Simulation summary

Nb4Te4SeS (Cm, #8), 1 + 1 superlattice / r2SCAN / avg. distance from Se to its 4 NNs 2.676 angstrom / avg. distance from S to its 4 NNs 2.563 angstrom
Ni3Cd (P6_3/mmc, #194) / PBEsol / cell volume per atom 12.4 Å3/atom
AlGaN2 (P3m1), 3 + 3 superlattice / PET-MAD-S 1.6 (machine-learned potential) / bulk elastic modulus 193 GPa
AlGaS2Te (Pmm2), 2 + 2 superlattice / TASK / harmonic average of the effective mass of holes over crystal directions 2.196 m_0 / median ħω of optical transitions 7.149 eV
Sc4FeCo (I422, #97) / r2SCAN / cell volume per atom 18.4 Å3/atom
VGe2 (vanadium digermanide) (I4/mmm, #139) / r2SCAN / formation enthalpy -0.08 eV/atom
ordered Zr0.5Ti0.5Co2 (F-43m, #216) / PET-OMat-S (machine-learned potential) / cell volume per atom 13.0 Å3/atom
α-silver aluminate / r2SCAN+D3(BJ) / cell volume per atom 10.9 Å3/atom [experimental value: AgAlO2 (P63/mmc): volume = 11.09 Å³/atom (diffraction)]
MgTaAu2 (P4/mmm, #123) / OFR2 / formation enthalpy -0.27 eV/atom
In2Cu5Ir5 (P2/m, #10), 1 + 1 superlattice / MACE-MPA-0 (machine-learned potential) / cell volume per atom 14.7 Å3/atom
Cu2Ni2InSb (Imm2, #44), 1 + 1 superlattice / LAK (remark: doubtful: it includes the strain energy of another functional's geometry) / formation enthalpy 0.15 eV/atom
KGdSeS (P2/m, #10) / PBEsol / largest atomic spin magnetic moment 6.929 μB